| compound | space group | case | lab value | method | theoretical energy band gap [eV] |
|---|---|---|---|---|---|
| Na2HfWO6 | R-3 | - | - | HSE06 hybrid DFT | 3.89 |
| NbTaSi | I4/mmm | - | - | HSE06 hybrid DFT | 0.00 |
| ZrO2 | C2/m | on the lattice of TiO2 | unstrained ZrO2 (P21/c): band gap 5.5 eV | DFT-LDA | 3.58 |
| Ti2Mo | Fmmm | - | - | HSE06 hybrid DFT | 0.00 |
| Ti3InB4 | Pmmm | on the lattice of Sc3InB4 | - | vdW-DF-cx | 0.00 |
| CGe2Si5 | I-42m | - | - | HSE06 hybrid DFT | 0.74 |
| Mg2NbRh4In | P4/mmm | - | - | HSE06 hybrid DFT | 0.00 |
| B2 VRu | Pm-3m | +4.5% uniaxial strain along [111] | unstrained VRu (CsCl type, Pm-3m): band gap 0 eV (a metal, no gap) | HSE06 hybrid DFT | 0.00 |
| TaZr2 | P6/mmm | - | - | r2SCAN meta-GGA | 0.00 |
| LiIO3 | P6_3 | at 10 GPa | LiIO3 (P63) at ambient pressure: band gap 4.37 eV (room-temperature experimental gap) | HSE06 hybrid DFT | 4.52 |
| CaSb2S3O | Cm | on the lattice of CaIn2S3O | - | r2SCAN meta-GGA | 1.13 |
| ScInN2 | I4_1/amd | at 2.5 GPa | - | r2SCAN meta-GGA | 1.96 |